Computed values

## ordered Cd0.2Zn0.8O (P3m1, no. 156)
r²SCAN results
net magnetization: 0.00 μB/atom

## ZrSiTe (P4/nmm, no. 129)
r2SCAN+rVV10 results
bulk modulus: 53 GPa
expt.: bulk modulus 40.9 GPa (single crystal, high-pressure single-crystal X-ray diffraction)